First-principles data

1. Ga2AlN3 (P3m1, trigonal), (11-20) slab, 7.9 Å slab: PBE0@PBE calculated band gap Eg 3.71 eV [experimental value: Ga2AlN3 (alloy, P63mc): band gap 4.09 eV (film, photoluminescence peak)]
2. IrIn2 (Fddd): DFT-PBE calculated band gap Eg 0.00 eV
3. InGaAl2N4 (P3m1, trigonal): HSE06@PBE calculated band gap Eg 2.32 eV
4. ZrSnS4 (C2/m, monoclinic), freestanding sheet, 2-layer-thick film: rev-vdW-DF2 calculated band gap Eg 0.21 eV
5. SrSi2 (P-3m1, trigonal): DFT-PBEsol calculated band gap Eg 0.00 eV [experimental value: SrSi2 (P4332): band gap 0.04 eV (polycrystal, electrical transport)]
6. TiSi2, (001) film, about 9 Å thick: DFT-PBE calculated band gap Eg 0.00 eV
7. tetragonal SrZrO3 (I4/mcm, tetragonal): DFT (LDA) calculated band gap Eg 3.66 eV
8. LaNiZnSi (Cmmm, orthorhombic), (1 0 0) slab, 8.3 Å slab: DFT-r2SCAN calculated band gap Eg 0.00 eV